With DFT-LDA, we obtain for hexagonal YPdAl [P-62m] (remark: doubtful: it relaxed to a cell whose proportions differ from the given one's by over 8%) a ΔE_f of -0.91 eV per atom.

Calculations on a (001)-oriented surface of magnesium zinc oxide (MgZnO2) [I41/amd] (4.3 Å film) with DFT (PBE) yield a calculated minimum vertical band gap of 2.487 eV. Experiment gives MgZnO2 (alloy, P63mc) a band gap of 4.5 eV (film).

With rev-vdW-DF2, we obtain for a nanosheet of TaSSe [P21/m] (3 layers) an E_vac − E_F of 5.05 eV.

Calculations on an As_S center (site 4 of 4) in SrB4S7 [Pmn21] (3.57% As) with DFT (PBEsol) yield a unit cell dimension a of 13.11 Å, a cell length b of 5.468 Å, a lattice parameter c of 5.263 Å, a mean dopant–neighbour distance over the 2 closest atoms of 2.080 Å and a ΔV/V (per-atom volumes) of 0.586 %.